Computed values

GGA-PBEsol run on B2 C2 Sr1 [P4/mbm] finished: elastic stiffness constant C44 = 57.36 GPa, polycrystalline Poisson's ratio ν (Hill average) = 0.215, polycrystalline longitudinal elastic wave velocity v_l = 8.261 km s⁻¹, transverse elastic wave velocity in the polycrystal = 4.974 km s⁻¹, Debye temperature derived from elastic moduli = 722.3 K
r²SCAN run on Mn3FeB3C [Pm] finished: volume per atom = 8.4 Å3/atom
HSE06 run on palmierite-type Ba3Nb2O8, Ce at the Nb position (CeNb), 1 out of 4 finished: total spin magnetic moment of the cell = 1 μB, largest on-site spin moment = 0.262 μB
GGA-PBEsol run on Nb2 Ru6 Ta1 Ti3 [P-3m1] (remark: without LO-TO splitting) finished: ω_max(Γ) = 235 cm⁻¹
GGA-PBEsol run on N4 Ta1 Zr3 [R-3m], neutral Zr-site vacancy (VZr) (site 1 of 2), 32-atom supercell finished: density of electronic states g(E) within roughly 0.4 eV on either side of the Fermi level = 0.281 states/eV per atom
HISS+SOC run on Nb2Co [I4/mcm], (101) surface, 5.7 Å film finished: density of electronic states g(E) within roughly 0.2 eV on either side of the Fermi level = 0.741 states/eV per atom
r²SCAN+SOC run on Ca1 In1 Pd1 [P31m], Pt at the Pd position (PtPd) (next to 3 Ca and 6 In), 1 out of 9 finished: density of electronic states g(E) within roughly 0.4 eV on either side of the Fermi level = 0.462 states/eV per atom
LDA+U run on F6 In1 Ti1 Tl1 [Cm] finished: theoretical largest spacing between adjacent energy levels near the Fermi level = 3.081 eV, theoretical E_gap (HOMO-LUMO) = 3.081 eV
vdW-DF-C09 run on Ag2 Mg4 Sr1 [P4_2/mnm], (001) face, d_slab = 6.8 Å finished: vacuum work function = 2.84 eV
OFR2 run on Ir1 Si1 Ta1 [Pnma], Ag at the Ta position (AgTa), Ag doping level: 12.5% finished: density of electronic states g(E) within roughly 0.4 eV on either side of the Fermi level = 0.404 states/eV per atom
r²SCAN run on Al1 Cr3 Se8 Zn2 [R-3m], neutral Zn-site vacancy (VZn), relative to the pure elements, supercell of 28 atoms finished: energy of formation = 2.65 eV
HISS run on P2 Sr1 Zn2 [I4/mmm] finished: theoretical direct band gap = 1.632 eV, hole effective mass (harmonic mean over directions) = 0.322 m_0 [experimental value: P2 Sr1 Zn2 (P-3m1): smallest direct gap 1.89 eV (powder, diffuse reflectance)]
HSE06 run on O7 Pb1 Sr1 Ta2 [C2] finished: theoretical bandgap energy = 4.17 eV
GAM run on Al2 B3 N6 Sc1 [Cm], Ge at the Al position (GeAl) (site 2 of 2), 1 out of 6 finished: total spin magnetic moment of the cell = 1 μB, largest on-site spin moment = 0.297 μB
r²SCAN run on Ba1 Hg1 S4 Sn1 [Ama2], neutral Hg-site vacancy (VHg), 28-atom supercell finished: mean outward displacement of first-shell atoms from the defect site = -0.019 Å, max. displacement of host atoms = 0.437 Å
HSE06 run on As1 In4 N3 [P3m1], neutral N-site vacancy (VN) (site 1 of 3), relative to the pure elements, supercell of 32 atoms (remark: doubtful: it includes the strain energy of another functional's geometry) finished: energy of formation = 1.38 eV